crystal & symmetry & system & functional & remark & result & measured \\
\hline
15R-SiC & - & +2.4% biaxial strain in (0001), no Poisson relaxation & PET-OMAD-S+D3(BJ) (machine-learned potential) & - & total energy per atom referenced to zero strain 20.88 meV/atom; average of the two in-plane principal stresses (tension taken as positive) 13.01 GPa & - \\
ZnMgO$_{2}$ & P3m1, No. 156 & +1.5% (11$\bar{2}$0) biaxial strain & HSE06@PBE & - & calculated direct band gap 3.337 eV & ZnMgO2 (alloy, P63mc): band gap = 4.5 eV (film) \\
In$_{2}$PbO$_{4}$ & Ama2, No. 40 & - & r2SCAN meta-GGA & - & volume per atom 18.5 Å^3/atom & - \\
VNb$_{2}$TaO$_{10}$ & Pm, No. 6 & -2.25% biaxial strain in (001), no Poisson relaxation & GGA-PBEsol & - & mean NN distance 1.822 Å; d$_{min}$(V–first shell) 1.608 Å; maximum first-shell bond length around vanadium 2.022 Å & - \\
Ti$_{2}$SrBaO$_{6}$ & Pm, No. 6 & +2.4% (100) biaxial strain & GGA-PBE & - & hole eff. mass (directional harmonic avg.) 1.254 m₀ & - \\
CrSi & P6$_{3}$/mmc, No. 194 & - & GGA-PBE & - & formation energy per atom 0.46 eV atom⁻¹ & CrSi (P213): formation enthalpy = -15 kcal/mol, or -0.325 eV/atom (298 K) \\
NbMoSSe3 & P3m1 & - & PBE+D3(BJ) & - & density of states N(E) averaged over approximately E$_{F}$ ± 0.2 eV 0.461 states/eV per atom & - \\
ZrWC2 & P-6m2 & - & GGA-PBEsol & - & volume per atom 11.5 Å^3/atom & - \\
PbO & Pmn2$_{1}$, No. 31 & - & optB88-vdW & - & volume per atom 20.7 Å^3/atom & PbO (P4/nmm): volume = 19.65 Å³/atom (30 K, diffraction) \\
Cu2Cd3Sn3O8 & C2 & - & SevenNet-0+D3(BJ) (machine-learned potential) & doubtful: it relaxed to a cell whose proportions differ from the given one's by over 8% & volume per atom 14.9 Å^3/atom & - \\
SiGe$_{7}$ & Pmm2, No. 25 & -1% (100) biaxial strain & Tersoff (force field) & - & volume per atom 21.9 Å^3/atom & - \\
In$_{2}$S$_{3}$ & R$\bar{3}$c, No. 167 & +1.5% (11$\bar{2}$0) biaxial strain & GGA-PBEsol & - & lattice parameter along the a axis 6.615 Å; length of lattice vector c 17.84 Å; ρ 4.874 g/cm3; mean NN distance 2.557 Å; d$_{min}$(S–first shell) 2.550 Å; maximum first-shell bond length around sulfur 2.723 Å & unstrained In2S3 (R-3c): a = 6.561, c = 17.57 Å (diffraction); unstrained In2S3 (β, I41/amd): density = 4.63 g/cm³ (300 K) \\
Cd3Mg3S5Se & Cm & - & PET-OMat-S (machine-learned potential) & - & K$_{0}$ 52 GPa & - \\
SnSi3C2Ge2 & Cm & -1% biaxial strain in the (010) plane & GFN1-xTB (tight binding) & - & density of states N(E) averaged over approximately E$_{F}$ ± 0.2 eV 0.235 states/eV per atom; total energy per atom referenced to zero strain 2.055 meV/atom; average of the two in-plane principal stresses (tension taken as positive) -2.385 GPa & - \\
ZnInAlO4 & Imma & - & GLLB-SC & - & electron effective mass m* 0.32 m₀ & - \\
GaScN$_{2}$ & R$\bar{3}$m, No. 166 & - & optB88-vdW & - & volume per atom 10.6 Å^3/atom & - \\
Y$_{2}$O$_{3}$ & R$\bar{3}$c, No. 167 & - & WC & - & calculated direct band gap 4.491 eV & Y2O3 (cubic bixbyite, Ia-3): optical gap = 5.71 eV (powder, diffuse reflectance) \\
wurtzite AlAs & P6$_{3}$mc, No. 186 & - & GW (G0W0@PBE) & - & calculated E$_{gap}$ 2.37 eV & AlAs (F-43m): band gap = 2.16 eV (approximate) \\
Cd$_{3}$Na$_{2}$Se$_{4}$ & P$\bar{4}$3m, No. 215 & - & PBE+D3(BJ) & - & hole eff. mass (directional harmonic avg.) 0.325 m₀ & - \\
CrAuO$_{2}$ & C2/m, No. 12 & - & HSE06 hybrid DFT & doubtful: the k-points may have missed a band edge, or a crossing of bands & calculated E$_{gap}$ 2.15 eV & - \\
BAl$_{7}$N$_{8}$ & Cm, No. 8 & - & GGA-PBEsol & - & electron effective mass m* 0.40 m₀ & - \\
HgCdSTe & P4/mmm, No. 123 & - & GGA-PBEsol & doubtful & ⟨v$_{F}$⟩ 7.121 10⁵ m/s & - \\
Zr$_{3}$HfO$_{8}$ & I$\bar{4}$2m, No. 121 & +0.75% (001) biaxial strain & GGA-PBE & - & total energy per atom referenced to zero strain 2.006 meV/atom; average of the two in-plane principal stresses (tension taken as positive) 3.934 GPa & - \\
GaAlO3 & R-3 & - & rSCAN & - & calculated E$_{gap}$ 4.45 eV & GaAlO3 (alloy, R-3c): band gap = 6.45 eV (film, XPS energy-loss onset) \\
CdI2-type MgBr$_{2}$ & - & +1% (0001) biaxial strain & GW (G0W0@PBE) & - & calculated direct band gap 6.298 eV & unstrained MgBr2 (P-3m1): band gap = 8.2 eV \\
VTi$_{5}$O$_{10}$ & Amm2, No. 38 & - & r2SCAN meta-GGA & - & density of states N(E) averaged over approximately E$_{F}$ ± 0.4 eV 0.456 states/eV per atom; electron spin polarization in an energy window around E$_{F}$ 86.98 %; largest on-site spin moment 1.653 μB & - \\
Zn$_{2}$Y & Fd$\bar{3}$m, No. 227 & - & r2SCAN meta-GGA & - & calculated E$_{gap}$ 0.00 eV & - \\
CdMgNF & P3m1, No. 156 & under 1.5 GPa & GGA-PBEsol & without LO-TO splitting & highest optical phonon frequency at Γ 567 cm^-1 & - \\
HgCsSbSe$_{3}$ & Cmc2$_{1}$, No. 36 & -2% (100) biaxial strain & DFT-LDA & - & calculated direct band gap 1.021 eV & unstrained HgCsSbSe3 (Cmcm): band gap = 1.6 eV (powder, diffuse reflectance) \\
NbFeBa$_{2}$O$_{6}$ & P4/mmm, No. 123 & under 7.5 GPa & r²SCAN+rVV10 & - & net magnetic moment μ 0.48 μB per atom & - \\
TiMgO$_{3}$ & R$\bar{3}$, No. 148 & in the MnTiO$_{3}$ lattice & GGA-PBE & - & calculated E$_{gap}$ 3.50 eV & unstrained TiMgO3 (R-3): band gap = 3.7 eV (298 K) \\
Sn$_{2}$Zn$_{4}$SiGeO$_{12}$ & R3, No. 146 & under 10 GPa & r2SCAN meta-GGA & - & hole eff. mass (directional harmonic avg.) 2.369 m₀ & - \\